At the PBE level, AgPt7 (space group Fm-3m, #225) (remark: doubtful: it includes the strain energy of another functional's geometry) shows a formation energy of 0.02 eV per atom.
At the r2SCAN level, CdSeTe2Zn2 (space group Cm, #8) (-2.4% biaxial strain in the (010) plane) shows a hole mass (harmonic mean over directions) of 0.248 m_e, an energy relative to the unstrained cell of 9.696 meV/atom and a mean in-plane stress, positive in tension of -2.284 GPa.
At the LAK level, MoPt2-type Pt2V (space group Immm, #71) (+1.2% biaxial strain in the (100) plane) shows a computed band gap of 0.00 eV.
At the PBE level, titanium nitride (TiN) (at 9 GPa) shows a volume of 9.3 Å³ per atom. Experimentally, TiN (Fm-3m) at ambient pressure has a volume of 9.51 Å³/atom (diffraction).
According to PBE, a 2D sheet of MoSSe (+1.6% uniaxial strain in its plane, at right angles to a shortest lattice vector) has an electron effective mass of 0.50 electron masses.
According to r2SCAN+rVV10, BiFeO2S (space group P4mm) (remark: not the ground state) has a magnetic moment of 1.00 μB per atom.
At the PBEsol level, BiNbO8Si2 (space group I-4m2, #119) (+2.25% uniaxial strain along [001]) shows a volume of 11.9 Å³ per atom.
At the PET-OMat-S (machine-learned potential) level, BInN2 (space group P-4m2, #115) (remark: without LO-TO splitting) shows a highest zone-center phonon of 869 cm⁻¹.
According to MACE-MPA-0 (machine-learned potential), AgPd2Sn (space group F-43m, #216) (remark: without LO-TO splitting) has a highest zone-center phonon of 154 cm⁻¹.
According to PBEsol, beta-SnS (space group Cmcm) has a volume of 23.0 Å³ per atom. When SnS (Pnma) is measured, the volume is 24.31 Å³/atom (diffraction).
At the PET-OMat-S (machine-learned potential) level, cubic lanthanum aluminate shows a shear modulus (Hill average) of 126.3 GPa, a Young's modulus (Hill average) of 310.9 GPa, an energy relative to the Imma structure of 6.38 meV/atom, a Poisson's ratio (Hill average) of 0.231, a longitudinal speed of sound in a polycrystal of 7.496 km/s and a transverse speed of sound in a polycrystal of 4.434 km/s.
According to HSE06@PBE, SnSiO4 (space group Pmmm) has a computed band gap of 3.28 eV.
At the GLLB-SC level, Al2As3GaIn3P3 (space group Cm, #8) (-2% uniaxial strain along [001]) shows an electron effective mass of 0.11 electron masses.
At the r2SCAN level, yttrium orthoaluminate (YAlO3) (space group R32, #155) (-2% biaxial strain in the (0001) plane) shows a lattice constant a of 5.241 Å, a lattice constant c of 14.05 Å, a density of 4.886 g/cm³, a mean distance to the nearest neighbour of 1.990 Å, a shortest distance from Y to its first shell of neighbours of 2.121 Å and a longest distance from Y to its first shell of neighbours of 2.370 Å. Experimentally, unstrained YAlO3 (orthorhombic perovskite, Pnma) has a density of 5.35 g/cm³.
At the r2SCAN level, O5RbV2 (space group Pmmn, #59) shows a volume of 15.5 Å³ per atom.
At the r2SCAN level, YLuO3 (space group P3m1) (-1% biaxial strain in the (0001) plane) shows a hole mass (harmonic mean over directions) of 0.959 m_e, an energy relative to the unstrained cell of 2.757 meV/atom and a mean in-plane stress, positive in tension of -3.218 GPa.
At the PET-OMat-S (machine-learned potential) level, CoFeNiPt (space group Pmmm, #47) (-2% biaxial strain in the (001) plane) shows an energy relative to the unstrained cell of 9.148 meV/atom and a mean in-plane stress, positive in tension of -6.195 GPa.
At the HSE06 level, FeO3Zr (space group R3c, #161) shows a computed smallest direct gap of 3.317 eV and a largest spin moment on one atom of 3.653 μB.
At the PBEsol+D3 level, silicon diselenide (SiSe2) (space group Pa-3, #205) shows a volume of 18.8 Å³ per atom. Experiment gives SiSe2 (Ibam) a volume of 28.25 Å³/atom (diffraction).
At the r2SCAN level, TaCu (space group Pm-3m) (remark: doubtful: it includes the strain energy of another functional's geometry) shows an energy relative to the P63/mmc structure of -408.7 meV/atom.
According to PET-OMat-S (machine-learned potential), C3Hf2Mo (space group P63mc, #186) has an elastic constant C44 of 58.76 GPa.
According to LDA, 4H-silicon carbide (+1.6% uniaxial strain along [1-100]) (remark: doubtful: the result may have an error that comes from the set-up or the analysis) has an electron effective mass of 0.34 electron masses. When unstrained SiC (4H, P63mc) is measured, the electron mass is 0.36 m_e (300 K).
According to BLYP, HgMgS2 (space group P3m1, #156) (+2% uniaxial strain along [0001]) has a volume of 27.0 Å³ per atom.
At the PBE+D3 level, Ba2O6PbSn (space group I4/m, #87) (at 6 GPa) shows a hole mass (harmonic mean over directions) of 1.340 m_e.
According to MACE-MPA-0 (machine-learned potential), AlGaN2 (space group R3m, #160) has a formation energy of -0.99 eV per atom.
According to PBEsol, BaCClNO (space group P21/m, #11) (remark: doubtful) has a hole mass (harmonic mean over directions) of 5.151 m_e.
At the PBE level, B3COs2 (space group Pmn21, #31) shows a lattice constant a of 2.846 Å, a lattice constant b of 8.336 Å, a lattice constant c of 4.618 Å, a density of 12.88 g/cm³, a mean distance to the nearest neighbour of 1.876 Å and a shortest distance from B to its first shell of neighbours of 1.677 Å.
At the PBEsol level, ClSi2Y3 (space group P-3m1, #164) shows a density of 4.224 g/cm³, a mean distance to the nearest neighbour of 2.816 Å, a lattice constant a of 4.060 Å, a lattice constant c of 9.866 Å and a mean distance from the Cl site to its 6 nearest neighbours of 2.946 Å.
According to SevenNet-l3i5 (machine-learned potential), Co2GePd (space group Fm-3m, #225) has a lowest optical phonon at the zone centre (negative if imaginary) of 175.4 cm⁻¹.
At the PBE level, F4InNa (space group R-3m, #166) shows an elastic Debye temperature of 317.0 K.
At the PBEsol level, Ag3Cu3Sn2 (space group Pmm2, #25) (-1.5% biaxial strain in the (100) plane) shows a lattice constant a of 4.569 Å, a lattice constant b of 5.714 Å, a lattice constant c of 4.883 Å, a density of 9.791 g/cm³, a mean distance to the nearest neighbour of 2.718 Å and a shortest distance from Sn to its first shell of neighbours of 2.695 Å.
According to MACE-MPA-0 (machine-learned potential), InN10Sc8Y (space group P-1, #2) has a bulk modulus of 177 GPa.